Simulation summary

Task: estimate the PBEsol+D3(BJ) result for BaS2 (space group Immm, No. 71).
Answer: volume per atom 28 Å^3/atom
Experimentally, BaS2 (C2/c) has a volume of 29.04 Å³/atom (diffraction).